Pb3S2Se [Immm] by PBEsol (remark: doubtful: the gap is so narrow that the bands may be crossed or inverted) → calculated energy gap 0.1 eV
HfSn4S3Se7 [P3m1] by LDA (remark: doubtful: the gap is so narrow that the bands may be inverted) → direction-averaged hole mass mh (harmonic mean) 0.239 m_0
Si5C3 [I-42m] by Tersoff (force field) → average volume per atom 12 Å³ per atom
Rh2GaGe [Fm-3m], on the lattice of Co2GaGe by HSE06 (remark: without LO-TO splitting) → maximum zone-center phonon frequency (no LO-TO splitting) 256 cm^-1
ZrPtNiZn [Imm2] by PET-OMat-S (machine-learned potential) → highest phonon frequency at q = 0 for the cell used in the calculation 202.1 cm^-1
ScCuSi [P6_3/mmc] by PET-MAD-S 1.6 (machine-learned potential) → K0 101 GPa
Au3As [Pm-3m] by r²SCAN → heat of formation 0.4 eV per atom
Bi2O2Te [I4/mmm] by HSE06 → lowest Γ-point phonon frequency excluding acoustic modes (imaginary reported as negative) 25.54 cm^-1
Zn2Ga2S5 [P-3m1] by rVV10 (remark: without LO-TO splitting) → maximum zone-center phonon frequency (no LO-TO splitting) 412 cm^-1
Lu2CrO6 [I-42m], on the lattice of Lu2MoO6 by PBEsol (remark: without LO-TO splitting) → maximum zone-center phonon frequency (no LO-TO splitting) 933 cm^-1
HfSn5Se12 [C2] by LDA (remark: doubtful: it includes the strain energy of another functional's geometry) → heat of formation -0.3 eV per atom
B5P2As2Sb [R3m] by GFN1-xTB (tight binding) → stiffness matrix element C13 56.54 GPa, stiffness matrix element C33 343.3 GPa, stiffness matrix element C44 103.7 GPa, Poisson's ratio (Hill) 0.190, Vickers hardness (empirical model) 17.87 GPa, polycrystalline P-wave velocity 7.984 km s⁻¹
Ti4RuCu [P4/mmm], on the lattice of Ti4RuAg by optPBE-vdW → density of states within about 0.2 eV of the Fermi energy 0.689 states/eV per atom
ZrTiAg [I4mm], +2% uniaxial strain along [100] by r²SCAN → density of states within about 0.2 eV of the Fermi energy 0.549 states/eV per atom, mean Fermi velocity ⟨vF⟩ 3.625 10⁵ m/s, strain energy Es 2.423 meV/atom, σ_uniaxial (tensile > 0) 2.038 GPa
CaMg5As4 [P-3m1] by r²SCAN+rVV10 → heat of formation -0.9 eV per atom
TeO3 [R-3c], +1.6% uniaxial strain along [0001] by evGW@r²SCAN → calculated minimum direct band gap 3.882 eV
stannite-type Cu2ZnSiTe4 by PBEsol (remark: without LO-TO splitting) → maximum zone-center phonon frequency (no LO-TO splitting) 345 cm^-1
TiZr2Ru [I4/mmm] by PET-MAD-S 1.6 (machine-learned potential) → heat of formation -0.4 eV per atom
InS [Pnnm], -1% biaxial strain in the (100) plane by RS-DDH → calculated minimum direct band gap 2.583 eV [experiment: unstrained InS (orthorhombic, Pnnm): smallest direct gap = 2.58 eV (single crystal, 10 K, optical absorption)]
Ga2AlPAs2 [P3m1] by mTASK → direction-averaged hole mass mh (harmonic mean) 0.203 m_0
RbAgS [P4/nmm] by PBEsol (remark: doubtful) → direction-averaged hole mass mh (harmonic mean) 0.842 m_0
YTlSe3 [R3m] by LDA (remark: doubtful: it includes the strain energy of another functional's geometry) → heat of formation -1.0 eV per atom
Mg2MnRuAl2 [Cmmm] by N12 → average volume per atom 18 Å³ per atom
Na2ThSb2 [P-3m1] by mBJ → electron effective mass 0.82 m_0